First-principles data

Crystal & Symmetry & Functional & Result & measured \\
\hline
thallium hexachlorostannate & Fm-3m, No. 225 & DFT (r2SCAN) & cell volume per atom 28 Å³ per atom & volume 27.53 Å³/atom (diffraction) \\
sodium gallium hydride & Ama2, No. 40 & DFT (r2SCAN) & magnetization M 0.0 μB/atom & - \\
Cs2RbYF6 & P21/c & DFT (r2SCAN) & theoretical density 4.12 g/cc; energy of cohesion 4.73 eV per atom & - \\
BaSi2O2N2 & Cmc21, No. 36 & r2SCAN+rVV10 & shear modulus of elasticity 50 GPa; modulus of elasticity 131 GPa & - \\
ZnBe2MoN4 & I-4, No. 82 & DD-r2SCANH with spin-orbit coupling & calculated bandgap energy 3.5 eV & - \\
La2Au7Sb3 & R32, No. 155 & DFT (r2SCAN) & magnetization M 0.0 μB/atom & - \\
Cr5F12 & C2/m & r2SCAN+U & formation energy -2.8 eV per atom & - \\
EuMoCN & R3m, No. 160 & DFT (PBE) & max. atomic moment 6.24 μB; μ_0M_s 0.00 T; absolute value of the spin polarization at E_F 0.0 %; ferromagnetic stabilization energy relative to the lowest competing magnetic order -6 meV per magnetic atom & - \\
CaRe3B4 & P63/m, No. 176 & DFT (r2SCAN) & formation energy -0.2 eV per atom & - \\
MgMnSe2 & Pmma, No. 51 & DFT (r2SCAN) & max. atomic moment 4.39 μB; μ_0M_s 0.00 T; ferromagnetic stabilization energy relative to the lowest competing magnetic order -106 meV per magnetic atom & - \\
GeN2H2 & I-42d, No. 122 & DFT (r2SCAN) & magnetization M 0.0 μB/atom & - \\
Cs2LiSbS4 & I-42m, No. 121 & r2SCAN+rVV10 & theoretical density 3.66 g/cc; energy of cohesion 3.32 eV per atom & - \\